crystal  symmetry  system  theory  remark  result  observed
monoclinic Br₆K₂V  No. 12  -  DFT-HSE06  -  lattice constant a 12.57 Å; lattice constant b 7.557 Å; lattice constant c 7.666 Å; density 3.490 g/cm³; mean distance to the nearest neighbour 2.683 Å; β of the conventional cell 127.3 °  -
orthorhombic Ag₂Na₄PSb  No. 38  neutral sodium-on-silver antisite defect (Na_{Ag}), 32-atom supercell  DFT-r2SCAN  -  mean outward shift of the defect site's first shell of neighbours 0.079 Å; largest shift of a host atom 0.160 Å  -
rhombohedral B₂Eu₃O₆  No. 167  neutral boron-site vacancy (V_{B}), 44-atom supercell  DFT-HSE06  -  calculated widest gap near the Fermi level 1.856 eV; calculated gap between filled and empty levels 0.224 eV; net spin moment of the cell 81 μB; largest spin moment on one atom 6.791 μB  -
Hg6ZnCd5Se4Te8  Fmm2  -  DFT-PBEsol  -  energy of mixing from Hg3Zn3Se2Te4 and Hg3Cd3Se2Te4 in the Pmm2 structure 0.212 meV/atom  -
HfMnPd6  P4/mmm  neutral Pd-on-Mn antisite, 32-atom cell  r2SCAN+rVV10  -  density of states within about 0.4 eV of the Fermi level 0.725 states/eV per atom; spin polarisation near the Fermi level -2.31 %; net spin moment of the cell 13.57 μB; largest spin moment on one atom 4.326 μB  -
Ge6Si5C3  Cm  P substituting for C (next to 4 Ge), 1 in 6  BEEF-vdW  doubtful: it includes the strain energy of another functional's geometry  substitution energy -1.28 eV  -
In3Ga4As7  R3  neutral In interstitial, 28-atom cell, from the pure elements  r2SCAN+D3(BJ)  doubtful: it includes the strain energy of another functional's geometry  formation energy 2.94 eV  -
ScMnF5  C2/c  Sb substituting for Mn, 1 in 4  DFT-HSE06  -  calculated widest gap near the Fermi level 2.063 eV; calculated gap between filled and empty levels 2.063 eV; net spin moment of the cell 16 μB; largest spin moment on one atom 4.402 μB  -
monoclinic Lu₄Pd₃PtSi₄  No. 5  -  DFT-PBEsol  doubtful: it relaxed to a cell whose proportions differ from the given one's by over 8%  volume 18.8 Å³ per atom  -
Ni4Au2Sn7  -  (001) film, about 8 Å thick (on the ordered crystal's own axes)  DFT-PBEsol  -  lattice constant a 4.169 Å; lattice constant b 14.42 Å; mean distance to the nearest neighbour 2.547 Å; height between the outermost atoms 6.915 Å  -
Cd6ZnHgS6Te2  P1  -  Stillinger-Weber (force field)  -  shear modulus (Hill average) 32.03 GPa; Young's modulus (Hill average) 81.55 GPa; highest zone-centre vibration of the computed cell 397.4 cm⁻¹; energy of mixing from Cd3ZnS3Te and Cd3HgS3Te in the Cm structure -0.385 meV/atom; Poisson's ratio (Hill average) 0.273; longitudinal speed of sound in a polycrystal 4.325 km/s  -
hexagonal GeIrTi  No. 187  (11-20) surface plane, d_slab = 4.2 Å  DFT-r2SCAN  -  density of states within about 0.2 eV of the Fermi level 0.946 states/eV per atom  -
hexagonal CoCuSn₂  No. 187  neutral cobalt-site vacancy (V_{Co}), 32-atom supercell  DFT-r2SCAN  -  density of states within about 0.4 eV of the Fermi level 0.632 states/eV per atom  -
cubic CrCs₂F₆Na  No. 225  -  revPBE0  -  calculated widest gap near the Fermi level 6.609 eV; calculated gap between filled and empty levels 6.609 eV; largest spin moment on one atom 2.602 μB  -
trigonal OZr₂  No. 164  oxygen-site carbon (C_{O}), 1 out of 9  DFT-PBEsol  -  density of states within about 0.4 eV of the Fermi level 0.534 states/eV per atom  -
HfTa3C2  P-3m1  Na substituting for Hf, 16.7% Na  DFT-r2SCAN  -  density of states within about 0.4 eV of the Fermi level 0.444 states/eV per atom  -
orthorhombic Si₆TaTi₂  No. 21  -  PET-OMat-S (machine-learned potential)  -  bulk modulus 151 GPa  -
CsCl-type RuSi  Pm-3m  Re substituting for Si, 1 in 16  optB88-vdW  doubtful: the run may have ended in a false, metastable or unconverged electronic or spin state  density of states within about 0.4 eV of the Fermi level 0.387 states/eV per atom; net spin moment of the cell 0.000 μB; largest spin moment on one atom 0.001 μB  -
orthorhombic Nb₂PtTa₃  No. 65  -  DFT-PBEsol  -  density of states within about 0.4 eV of the Fermi level 0.794 states/eV per atom  -
cubic WZn₆  No. 225  tungsten-site chromium (Cr_{W}), 1 out of 4  HISS  doubtful  density of states within about 0.4 eV of the Fermi level 0.216 states/eV per atom; net spin moment of the cell 2.38 μB  -
triclinic Bi₃S₂Sb₃Te₇  No. 1  2D form, thickness 1 layer  r2SCAN+D4  doubtful  electron affinity 4.15 eV  -
monoclinic As  No. 14  -  rVV10  -  volume 24.7 Å³ per atom  As (R-3m): volume = 21.33 Å³/atom (78 K, diffraction)
orthorhombic Lu₂O₅Zr  No. 63  (001) surface plane, d_slab = 10.7 Å  DFT-PBEsol  -  ionization energy 4.59 eV  -
Rb2Mn3Se4  Ibam  -  DFT-r2SCAN  not the ground state  lattice constant a 6.212 Å; lattice constant b 11.86 Å; lattice constant c 14.27 Å  -
monoclinic S₄Se₄Sn₃Ti  No. 6  neutral native sulfur interstitial (Sᵢ), 24-atom supercell  rVV10  -  density of states within about 0.4 eV of the Fermi level 0.287 states/eV per atom  -
tetragonal O₄SiW  No. 109  -  WC  doubtful: it includes the strain energy of another functional's geometry  energy of mixing from SiO2 and WO2 in the P42/mnm structure 184.7 meV/atom  -
tetragonal O₂Ru  No. 136  ruthenium-site rhenium (Re_{Ru}), 1 out of 8  r2SCAN-L  doubtful: the cells may be in different spin or electronic states, so their differences needn't come from the stated change  density of states within about 0.4 eV of the Fermi level 0.602 states/eV per atom; spin polarisation near the Fermi level 3.10 %; net spin moment of the cell 0.821 μB; largest spin moment on one atom 0.933 μB  -
hexagonal CSbTi₂  No. 194  (10-10) surface plane, d_slab = 13.9 Å  r2SCAN+SOC  doubtful: it includes the strain energy of another functional's geometry  surface energy 2.15 J/m²  -
L21 NbNi₂Sn  -  (110) surface plane, d_slab = 10.8 Å  DFT (LDA)  -  work function 4.80 eV  -
cubic CmCd₃O₄  No. 221  -  DFT-r2SCAN  -  formation energy -1.73 eV per atom  -
MgCoAs  Pnma  (010) surface, 3.9 Å film  DFT-HSE06  doubtful: it includes the strain energy of another functional's geometry  surface energy 1.12 J/m²  -
WMoPt4  P4/mmm  (110) surface, 7.8 Å film  HISS+SOC  -  calculated band gap 0.00 eV  -